According to PBEsol, Rb2Ni3S4 (Fmmm, #69) (-1.5% [010] uniaxial strain) has a strain energy Es of 0.972 meV atom⁻¹ and a uniaxial tensile stress (negative in compression) of -0.933 GPa. According to PBEsol, Cs2ClBr (Fm-3m, #225) (remark: without LO-TO splitting) has a maximum zone-center phonon frequency (no LO-TO splitting) of 95 1/cm. According to PBEsol, Y3Sc2InN6 (P2/m) has a min. Sc–1NN distance of 2.295 Å and a longest center-to-vertex distance in the Sc coordination polyhedron of 2.363 Å. According to PBE+D3(BJ), GeSiP2Cl2 (Pmm2) has an average volume per atom of 23.6 Å³/atom. According to LDA, Ga6P5As (P-4m2, #115) has a ΔHf of -0.40 eV per atom. At the PBE+D3(BJ) level, In5GaTe2Se4 (P3m1) (+1% uniaxial strain along [11-20]) shows a strain averaged over the two transverse directions of -0.283 %. Experiment gives Rb2Se3 (Cmc21) a = 7.856, b = 10.858, c = 7.977 Å (diffraction, on the paper's own axes). At the PBEsol level, Rb2Se3 (Cmc21) (-1.5% uniaxial strain along [010]) shows an a of 7.634 Å, a unit cell dimension b of 10.82 Å, a cell parameter along the c axis of 7.754 Å, a density of 4.230 g/cc, a mean nearest-neighbor separation of 2.800 Å and a min. Rb–1NN distance of 3.352 Å. At the PBE level, a nanosheet of Ta3VSe8 (remark: doubtful) shows a net magnetization of 0.05 μB per atom. Experimentally, Te2V2O9 (Fdd2) has a volume of 13.21 Å³/atom (diffraction). According to PBE+U, Te2V2O9 (Fdd2, #43) has an average volume per atom of 14.1 Å³/atom. According to PBEsol, Li2TiMoO6 (R3) has a harmonic mean of the directional hole effective masses of 1.940 m0. According to PW91, Cu2InGaO4 (P-3m1) has a me* of 0.45 m0. At the rVV10 level, InGa3N3Sb (P3m1, #156) (ε_biax = -2.4% in the (0001) plane) shows an average volume per atom of 16.0 Å³/atom. According to rSCAN, K2SeBr6 (Fm-3m) (+1% uniaxial strain along [110]) has a calculated electronic band gap of 1.84 eV. At the PBE level, InAlO3 (P63/mmc, #194) (-0.5% [0001] uniaxial strain) shows a calculated minimum vertical band gap of 2.711 eV. At the PBEsol level, HfSnO4 (P2/c) shows an average volume per atom of 13.8 Å³/atom. According to PBE, Cu6In3Al2GaO12 (P-31m, #162) ((0001) plane strained biaxially by +2%, remaining dimensions unchanged) has a mean nearest-neighbor separation of 1.935 Å, a min. Al–1NN distance of 2.035 Å and a longest center-to-vertex distance in the Al coordination polyhedron of 2.035 Å. According to PBE, NbWMo2 (Pm) has an a of 5.322 Å, a unit cell dimension b of 4.526 Å, a cell parameter along the c axis of 5.527 Å, a density of 11.87 g/cc, a mean nearest-neighbor separation of 2.745 Å and a conventional unit cell angle β of 100.0 °. At the PBE level, InGa2AlP4 (Pm) (+1% biaxial strain in the (010) plane) shows an average volume per atom of 22.5 Å³/atom. At the optB88-vdW level, wurtzite tin monocarbide (ε_biax = -0.75% in the (0001) plane) shows a harmonic mean of the directional hole effective masses of 0.172 m0, a strain energy Es of 1.669 meV atom⁻¹ and an average in-plane stress (tensile positive) of -2.142 GPa. At the PBEsol level, InB2AlN4 (P-4m2, #115) shows a calculated electronic band gap of 1.66 eV. At the PBE level, TiWO5 (I4mm, #107) (lattice parameters set to SnWO5 values) (remark: doubtful) shows a harmonic mean of the directional hole effective masses of 1.552 m0. According to PBE+D3(BJ), LiAgF2 (Pmn21, #31) has a calculated electronic band gap of 1.24 eV. In experiments on FeNbO4 (P2/c), the volume is 10.82 Å³/atom (diffraction). At the PBEsol level, ferric niobate (Cmmm, #65) (ferromagnetic (001) sheets with alternating magnetization) shows an average volume per atom of 10.9 Å³/atom. When unstrained MnSi (P213) is measured, the volume is 11.82 Å³/atom (diffraction). According to PET-OMat-S (machine-learned potential), B20 manganese silicide (P213, #198) (ε_biax = -1.5% in the (001) plane) has an average volume per atom of 11.3 Å³/atom.